[PBE0@PBE] Mg2Sn2GeO8 [C2/m]: theoretical VBM–CBM gap = 4.28 eV
[HSE06@PBE] trigonal MgZnO2 [P3m1, no. 156], (11-20)-plane biaxial strain: +1%: theoretical VBM–CBM gap = 3.50 eV; vs experimental value: MgZnO2 (alloy, P63mc): band gap = 4.5 eV (film)